Calculated properties

AM05 gives BaPb₂Te₃ (space group P3̄m1) a volume of 37.1 Å³/atom.

PBEsol gives Ca4B2O6BrCl (space group P3m1) a volume of 15.3 Å³/atom.

MS-PBEl predicts that L12 TiPt₃ has a volume of 14.8 Å³/atom. In experiments on it, the volume is 14.80 Å³/atom (diffraction).

PET-OMat-S (machine-learned potential) predicts that ordered Mg₀.₂Hg₀.₆Zn₀.₂Te (space group R3m) (under 6 GPa) has a volume of 30.8 Å³/atom.